Computed values

[HISS] SrSbPO6 (P312), on the lattice of SrSbAsO6: computed smallest valence-to-conduction band gap at the same k-point = 5.793 eV
[LDA] Ag1 Ca2 In1 Te4 (I-42m): lowest optical-branch frequency at the BZ center (negative for an imaginary mode) = 24.27 cm^-1
[PET-OMAD-S (machine-learned potential)] IrAl5 (Pmmm), +1.6% biaxial strain in the (010) plane: mean atomic volume = 15.2 A^3/atom
[PBEsol] Al2 Zr5 (C2/m), pressure: 6 GPa: lowest optical-branch frequency at the BZ center (negative for an imaginary mode) = 113.6 cm^-1
[PBEsol] YCuOTe (P4/nmm): lowest optical-branch frequency at the BZ center (negative for an imaginary mode) = 59.71 cm^-1, average ε∞ = 9.592, average lattice thermal conductivity at room temperature = 1.749 W/(m·K), 300 K lattice thermal conductivity (LTC) transverse to the c axis = 2.186 W/(m·K), c-axis lattice thermal conductivity at room temperature = 0.874 W/(m·K), mean κ_lat of the monoisotopic crystal at room temperature = 1.754 W/(m·K)
[r²SCAN+D3(BJ)] Ge3 Pb4 Si1 (P3m1): mean atomic volume = 31.1 A^3/atom
[HSE06] Ca1 Sn1 Zn1 (P6_3mc), pressure: 1 GPa: lowest optical-branch frequency at the BZ center (negative for an imaginary mode) = 91.65 cm^-1
[PBEsol] Ag2NiGeS4 (I-4): net magnetization = 0.17 μB/atom
[r²SCAN] Ag1 K1 O2 (C2/c): mean atomic volume = 19.7 A^3/atom
[PBEsol] HfTiInAl (P4mm): average DOS within approximately ±0.2 eV of the Fermi level = 0.833 states/eV per atom, ⟨vF⟩ = 3.212 10⁵ m/s, G_VRH = 62.49 GPa, VRH-averaged elastic modulus E = 158.1 GPa, C11 = 196.2 GPa, C12 = 71.16 GPa
[PET-OMat-S (machine-learned potential)] Ge1 O4 Ti1 (P2_12_12): mean atomic volume = 10.0 A^3/atom
[DD-RSH-CAM] Ba1 Cd2 O4 Rb2 (C2/m), lattice fixed to that of Cs2BaCd2O4: computed smallest valence-to-conduction band gap at the same k-point = 4.150 eV
[SOGGA] Cu2 Nb1 (Immm): mean atomic volume = 13.4 A^3/atom
[PBEsol] Al2 O6 Sc1 Y1 (R-3): average ε∞ = 3.796, long-wavelength index of refraction (isotropic average) = 1.948, birefringence (ne − no) = 0.016
[PET-OMAD-S (machine-learned potential)] monocalcium gallate (CaGa2O4) (Fd-3m): G_VRH = 41.94 GPa, VRH-averaged elastic modulus E = 115.4 GPa, C11 = 185.4 GPa, C12 = 139.2 GPa, C44 = 62.52 GPa, isotropic Poisson ratio (VRH) = 0.376
[GAM] Cd1 Hg3 Se2 Te2 (Cmm2): formation enthalpy = -0.15 eV atom⁻¹
[r²SCAN] GeSi3 (I-42d): mean atomic volume = 20.7 A^3/atom
[PBEsol] ScTlSnBr6 (P312), -0.75% uniaxial strain along [1-100]: average ε∞ = 4.692, long-wavelength index of refraction (isotropic average) = 2.166
[MACE-MPA-0 (machine-learned potential)] C2 Si1 Ti1 (P-4m2): G_VRH = 60.35 GPa, VRH-averaged elastic modulus E = 161.7 GPa, C11 = 293.9 GPa, C12 = 62.41 GPa, C13 = 140.5 GPa, C33 = 245.3 GPa
[r²SCAN] Cu2 S1 Se3 Sn1 Zn1 (Cm), lattice fixed to that of Cu2CdSnSe3S (remark: without LO-TO splitting): ω_max(Γ) = 281 cm^-1
[SevenNet-0 (machine-learned potential)] Cd1 Mg3 O4 (P4/nmm): lowest optical-branch frequency at the BZ center (negative for an imaginary mode) = 60.59 cm^-1
[r²SCAN+rVV10] K1 P2 Rb1 Zn2 (P-3m1) (remark: doubtful): average electron effective mass = 0.45 m₀
[PBEsol] Ga1 Na1 S1 Se1 (I2_12_12_1) (remark: without LO-TO splitting): ω_max(Γ) = 356 cm^-1
[PBEsol] magnesium chromate(VI) (MgCrO4) (I4_1/amd): direction-averaged hole mass mh (harmonic mean) = 3.576 m₀
[r²SCAN] Ag2 Se4 Si1 Zn1 (Pmn2_1) (remark: doubtful): static dielectric constant κ = 9.6
[r²SCAN] Ra1 S1 Sr1 Te1 (R3m), under uniaxial strain of +3% in the [0001] direction, other dimensions fixed: computed smallest valence-to-conduction band gap at the same k-point = 2.519 eV
[r²SCAN] Ca1 O6 P2 Pd1 (R3) (remark: without LO-TO splitting): ω_max(Γ) = 1255 cm^-1
[r²SCAN] InBiO4 (Cmmm), +1.5% biaxial strain in the (001) plane, other dimensions held: computed VBM–CBM gap = 0.00 eV
[PBEsol] Al1 Au1 Li1 Sc1 (F-43m): C44 = 90.40 GPa, isotropic Poisson ratio (VRH) = 0.240, polycrystalline P-wave velocity = 5.078 km s⁻¹, aggregate shear-wave velocity VS = 2.972 km s⁻¹, Debye temperature ΘD from the average sound velocity = 388.3 K
[r²SCAN] Ga2O3 (Ia-3): lowest optical-branch frequency at the BZ center (negative for an imaginary mode) = 144.7 cm^-1
[PBEsol+D3] BN (F-43m): mean atomic volume = 5.9 A^3/atom [lab value: volume 5.91 Å³/atom (diffraction)]
[LDA] B1 Co2 Si1 Y1 (I4mm): mean atomic volume = 12.2 A^3/atom